{"formula": "Mn2SrO4", "sg": "C2/c", "xc": "r2SCAN", "maximum spin magnetic moment on a single atom [μ_B]": 3.121}
{"formula": "Al13In2GeP12As4", "sg": "P1", "xc": "RPBE", "remark": "doubtful", "maximum spin magnetic moment on a single atom [μ_B]": 0.010}
{"formula": "zinc-blende AlP", "case": "aluminum-site lead, 1 in 16", "xc": "LDA", "maximum spin magnetic moment on a single atom [μ_B]": 0.071}
{"formula": "CrCl3", "case": "freestanding sheet", "xc": "PBE", "maximum spin magnetic moment on a single atom [μ_B]": 2.870}
{"formula": "Ni2SbPS6", "sg": "P31m", "case": "freestanding sheet, 2 layers", "xc": "r2SCAN", "maximum spin magnetic moment on a single atom [μ_B]": 0.903}
{"formula": "LaRbS2", "sg": "R-3m", "case": "neutral lanthanum on the rubidium site, under -2% of biaxial strain in the (0001) plane, 28-atom cell", "xc": "PBEsol", "maximum spin magnetic moment on a single atom [μ_B]": 0.010}
{"formula": "Zn6SSe5", "sg": "P3m1", "case": "neutral Zn interstitial, 48-atom cell", "xc": "PBE+D3(BJ)", "maximum spin magnetic moment on a single atom [μ_B]": 0.000}
{"formula": "TlMoCs2F6", "sg": "Fm-3m", "xc": "LDA", "maximum spin magnetic moment on a single atom [μ_B]": 2.463}
{"formula": "Mg2SSe", "sg": "I-4m2", "case": "sulfur-site phosphorus, 1 in 8", "xc": "PBE", "maximum spin magnetic moment on a single atom [μ_B]": 0.279}
{"formula": "TiSiC2", "sg": "P3m1", "case": "V substituting for Ti (site 2 of 3), 1 in 9", "xc": "PBEsol", "maximum spin magnetic moment on a single atom [μ_B]": 0.131}
{"formula": "Ir3Co7", "sg": "P3m1", "case": "Ni substituting for Co (site 6 of 7), 14.3% Ni", "xc": "PBEsol", "maximum spin magnetic moment on a single atom [μ_B]": 1.679}
{"formula": "Al3InN4", "sg": "P3m1", "case": "neutral indium vacancy, 32-atom cell", "xc": "r2SCAN", "maximum spin magnetic moment on a single atom [μ_B]": 0.607}
{"formula": "Bi2MnTe4", "sg": "R-3m", "case": "freestanding sheet, 2 layers", "xc": "optB88-vdW", "maximum spin magnetic moment on a single atom [μ_B]": 4.280}
{"formula": "MoWS4", "sg": "P-3m1", "case": "molybdenum-site bismuth, 1 in 8", "xc": "r2SCAN", "maximum spin magnetic moment on a single atom [μ_B]": 0.185}
{"formula": "CrSiTe3", "sg": "R-3", "experimental value": "ordered moment 2.8 μB (rhombohedral van der Waals layered, single crystal, for Cr, 2 K, isothermal magnetization)", "xc": "LDA", "maximum spin magnetic moment on a single atom [μ_B]": 3.495}
{"formula": "NbTaMgO6", "sg": "P-42_1m", "case": "niobium-site tungsten, 1 in 4", "xc": "r2SCAN+D3(BJ)-ATM", "remark": "doubtful: differences from other cells or methods may come from unequal k-meshes, smearings or other settings", "maximum spin magnetic moment on a single atom [μ_B]": 0.233}
{"formula": "CrAsS4", "case": "sheet", "xc": "PBE", "remark": "not the ground state", "maximum spin magnetic moment on a single atom [μ_B]": 2.632}
{"formula": "SiO2", "sg": "C2", "case": "oxygen-site hydrogen (site 3 of 5), 1 in 16", "xc": "PBEsol", "remark": "doubtful", "maximum spin magnetic moment on a single atom [μ_B]": 0.278}
{"formula": "CrKS2", "sg": "R-3m", "case": "(11-20) surface plane, 3.6 Å film", "xc": "r2SCAN", "maximum spin magnetic moment on a single atom [μ_B]": 3.088}
{"formula": "Ce2O3", "sg": "P-3m1", "xc": "HSE06", "maximum spin magnetic moment on a single atom [μ_B]": 0.963}
{"formula": "epsilon-FeSi", "sg": "P2_13", "case": "(001) surface plane, 6.6 Å film", "xc": "PBEsol", "maximum spin magnetic moment on a single atom [μ_B]": 1.576}
{"formula": "AlGaO3", "sg": "P-1", "case": "Pb substituting for Al, 1 in 6", "xc": "r2SCAN", "maximum spin magnetic moment on a single atom [μ_B]": 0.184}
{"formula": "CoMoSi", "sg": "F-43m", "xc": "r2SCAN", "maximum spin magnetic moment on a single atom [μ_B]": 0.515}
{"formula": "NiVSi", "sg": "F-43m", "case": "(110) surface plane, 9.6 Å film", "xc": "PBEsol", "maximum spin magnetic moment on a single atom [μ_B]": 0.000}
{"formula": "MnTiI6", "sg": "R3", "case": "sheet, 1 layer", "xc": "PBE", "maximum spin magnetic moment on a single atom [μ_B]": 4.682}
{"formula": "EuTe", "sg": "Fm-3m", "case": "(001) surface plane, 9.6 Å film", "xc": "revPBE", "maximum spin magnetic moment on a single atom [μ_B]": 7.040}
{"formula": "HgNa2O2", "case": "film, in (110) orientation,, about 7 Å thick, with Cu for the outermost Hg", "xc": "PBE+U", "maximum spin magnetic moment on a single atom [μ_B]": 0.444}
{"formula": "Nb2LiNaO6", "sg": "R3", "case": "niobium-site tungsten (3-fold site), 1 in 8", "xc": "PBEsol", "remark": "doubtful", "maximum spin magnetic moment on a single atom [μ_B]": 0.514}
{"formula": "Li2AgAl3O6", "sg": "C2/m", "case": "neutral Li-on-Al antisite (site 1 of 2), 36-atom cell", "xc": "revPBE", "maximum spin magnetic moment on a single atom [μ_B]": 0.273}
{"formula": "FePS3", "case": "freestanding sheet", "xc": "vdW-DF2", "maximum spin magnetic moment on a single atom [μ_B]": 3.429}
{"formula": "BaSrMn2O6", "sg": "P63/mmc", "xc": "AM05", "remark": "not the ground state", "maximum spin magnetic moment on a single atom [μ_B]": 2.579}
{"formula": "pre-perovskite TiPbO3", "sg": "I4/m", "case": "lead-site indium, 1 in 8", "xc": "PBE", "remark": "doubtful", "maximum spin magnetic moment on a single atom [μ_B]": 0.104}